crystal & symmetry & case & functional & remark & result & experiment \\
\hline
β-Sn & I4$_1$/amd, tetragonal & 3 GPa & PBEsol & - & computed band gap 0.00 eV & Sn (I41/amd) at ambient pressure: band gap = 0 eV (a metal, no gap) \\
ordered Mg$_{0.25}$Cd$_{0.25}$Zn$_{0.5}$Se & P3m1, trigonal & - & MACE-MPA-0 (machine-learned potential) & - & lowest optical phonon at the zone centre (negative if imaginary) 19.27 cm⁻¹ & - \\
KVOSe & Pmm2, orthorhombic & - & PBEsol & - & volume 22.2 Å³/atom & - \\
ordered AlSb$_{0.75}$As$_{0.25}$ & P3m1, trigonal & - & PBE & without LO-TO splitting & top optical phonon 342 cm-1 & - \\
Ca$_3$Pb intermetallic & Pm$\bar{3}$m, cubic & -1.6% strain applied along the [001] axis & PBEsol & - & mean Fermi velocity 2.565 10⁵ m/s; energy relative to the unstrained cell 0.984 meV/atom; uniaxial stress, positive in tension -0.686 GPa & - \\
ZnCd3O4 & P-43m & +2.25% uniaxial strain along [001] & PBEsol+D3 & - & volume 15.0 Å³/atom & - \\
TiMoSi$_4$ (titanium molybdenum silicide) & Amm2, orthorhombic & (100)-plane biaxial strain: +2.4% & PBEsol & - & volume 14.2 Å³/atom & - \\
RuMn intermetallic & Cmmm, orthorhombic & - & PBE & not the ground state; doubtful & net moment 1.55 μB/atom & - \\
Ag & Cmcm & - & LDA & - & density of states within about 0.2 eV of the Fermi level 0.235 states/eV per atom; mean Fermi velocity 13.16 10⁵ m/s; energy relative to the fcc structure 124.2 meV/atom & - \\
CaNi$_6$As$_4$ (calcium nickel arsenide) & P$\bar{6}$m2, hexagonal & - & PBE & - & volume 14.0 Å³/atom & - \\
CoCuAl & P3m1 & - & SevenNet-0 (machine-learned potential) & - & volume 12.3 Å³/atom & - \\
ordered Sn$_{0.5}$Ge$_{0.25}$Si$_{0.25}$ & P$\bar{4}$m2, tetragonal & - & r2SCAN+rVV10 & - & volume 27.8 Å³/atom & - \\
alpha-Hf & - & (10$\bar{1}$0)-plane biaxial strain: +0.75% & r2SCAN & without LO-TO splitting & top optical phonon 88 cm-1 & - \\
Co$_3$Ge$_2$ (cobalt germanide) & P$\bar{6}$m2, hexagonal & +1.5% [0001] uniaxial strain, lateral dimensions fixed & CHGNet 0.3.0 (machine-learned potential) & - & energy relative to the unstrained cell 2.235 meV/atom; uniaxial stress, positive in tension 3.477 GPa & - \\
TaMoN$_2$ (tantalum molybdenum nitride) & Imm2, orthorhombic & -2.4% strain applied along the [010] axis & PBEsol & - & density of states within about 0.2 eV of the Fermi level 0.376 states/eV per atom; energy relative to the unstrained cell 13.45 meV/atom; uniaxial stress, positive in tension -17.46 GPa & - \\
Cd3Zn5S8 & P3m1 & - & r2SCAN & - & energy of formation -0.88 eV/atom & - \\
karrooite (MgTi2O5) & Cmcm & -1% biaxial strain in the (100) plane & rigid-ion Morse (force field) & - & volume 11.5 Å³/atom & unstrained MgTi2O5 (Cmcm): volume = 11.37 Å³/atom (diffraction) \\
La$_2$GaScO$_6$ (lanthanum gallium scandium oxide) & P4/mmm, tetragonal & - & MACE-MPA-0 (machine-learned potential) & - & volume 12.7 Å³/atom & - \\
Al$_2$NP & R3m, rhombohedral & - & BLYP & - & elastic constant C44 56.89 GPa & - \\
ordered Hf$_{0.5}$Zr$_{0.25}$Ti$_{0.25}$O$_2$ & P$\bar{4}$2m, tetragonal & (001)-plane biaxial strain: -1.5% & PBEsol & - & computed band gap 3.39 eV & - \\
Ge$_2$SiC & P3m1, trigonal & - & LDA & - & volume 16.0 Å³/atom & - \\
ScGaO$_3$ (scandium gallium oxide) & R3c, rhombohedral & - & PBEsol & - & computed band gap 3.90 eV & - \\
wolframite-type ScNbO4 & P2/c & - & r2SCAN & - & longest distance from O to its first shell of neighbours 2.199 Å & - \\
PbIn$_2$Te$_4$ (lead indium telluride) & - & two-dimensional crystal & WC & - & computed band gap 0.00 eV & - \\
CdZn3S2Se2 & P3m1 & - & SevenNet-0+D3(BJ) (machine-learned potential) & - & volume 22.4 Å³/atom & - \\
ordered Sn$_{0.25}$Ge$_{0.625}$Si$_{0.125}$ & Pm, monoclinic & - & PBE+D3(BJ) & - & volume 25.6 Å³/atom & - \\
PbBi2Se4 & - & sheet, +2% uniaxial strain in its plane, at right angles to a shortest lattice vector & PBEsol & - & ionization energy 5.91 eV & - \\
ordered Sn$_{0.2}$Si$_{0.8}$C & I$\bar{4}$, tetragonal & - & PBE+D3(BJ) & doubtful: it includes the strain energy of another functional's geometry & energy of formation -0.05 eV/atom & - \\
ZnSiO$_3$ & R32, rhombohedral & biaxially strained by +2% in the (0001) plane, cell otherwise fixed & PBEsol & - & mean distance to the nearest neighbour 1.858 Å; shortest distance from O to its first shell of neighbours 1.808 Å; longest distance from O to its first shell of neighbours 1.973 Å & - \\
RuNiAl$_2$ intermetallic & P4/mmm, tetragonal & (001)-plane biaxial strain: +1.6% & PBEsol & without LO-TO splitting & top optical phonon 401 cm-1 & - \\
GeF$_2$ & Pnma, orthorhombic & - & r2SCAN & - & computed band gap 4.53 eV & - \\
BiAsO4 & I41/a & -1% biaxial strain in the (001) plane & PBE & - & lattice constant a 5.107 Å; lattice constant c 12.00 Å; density 7.382 g/cm³; mean distance to the nearest neighbour 1.846 Å; shortest distance from Bi to its first shell of neighbours 2.417 Å; longest distance from Bi to its first shell of neighbours 2.547 Å & unstrained BiAsO4 (tetragonal, I41/a): a = 5.08, c = 11.7 Å; unstrained BiAsO4 (tetrarooseveltite, scheelite type, I41/a): density = 7.64 g/cm³ (from X-ray cell) \\